Computed values

r²SCAN predicts that orthorhombic In₉Ir₄La₁₁ (Cmmm) has an enthalpy of formation of -0.75 eV atom⁻¹. r²SCAN gives monoclinic SnZnSbP (Cc) an enthalpy of formation of -0.17 eV atom⁻¹. r²SCAN+rVV10 gives tetragonal TaSbO₄ (I4₁/amd) an enthalpy of formation of -2.12 eV atom⁻¹. r²SCAN predicts that tetragonal SnBeAg₂Se₄ (I4̄2m) has an enthalpy of formation of -0.41 eV atom⁻¹. r²SCAN predicts that triclinic NiAgF₆ (P1̄) has an enthalpy of formation of -1.58 eV atom⁻¹. r²SCAN+rVV10 gives orthorhombic CdDyCsTe₃ (Cmcm) an enthalpy of formation of -1.30 eV atom⁻¹. r²SCAN gives stillwellite-type LBGO (P3₁) an enthalpy of formation of -2.78 eV atom⁻¹. r²SCANh predicts that Sr2B2O5 (P21/c) has an enthalpy of formation of -3.04 eV atom⁻¹. HSE predicts that monoclinic In₅CuSe₄S₄ (C2) has an enthalpy of formation of -0.64 eV atom⁻¹. r²SCAN gives Mg6Pd (Cmcm) an enthalpy of formation of -0.24 eV atom⁻¹. Measurements on Mg6Pd (Mg6Pd intermetallic, F-43m) find a formation enthalpy of -196 kJ/mol (298 K, solution calorimetry in liquid Al). r²SCAN predicts that Sr2Sb2O7 (Imma) has an enthalpy of formation of -2.33 eV atom⁻¹. r²SCAN0 gives Zn2HfO4 (C2/m) an enthalpy of formation of -2.57 eV atom⁻¹. r²SCAN+rVV10 gives CuPt-ordered Ga₂AsP (R3m) an enthalpy of formation of -0.47 eV atom⁻¹. r²SCAN gives monoclinic Sn₂Li₂Se₃ (C2/m) an enthalpy of formation of -0.82 eV atom⁻¹. r²SCAN gives rhombohedral CoFe₃Sc₂ (R3̄m) an enthalpy of formation of -0.25 eV atom⁻¹. r²SCAN predicts that hexagonal In₃Y₅ (P6₃/mcm) has an enthalpy of formation of -0.54 eV atom⁻¹.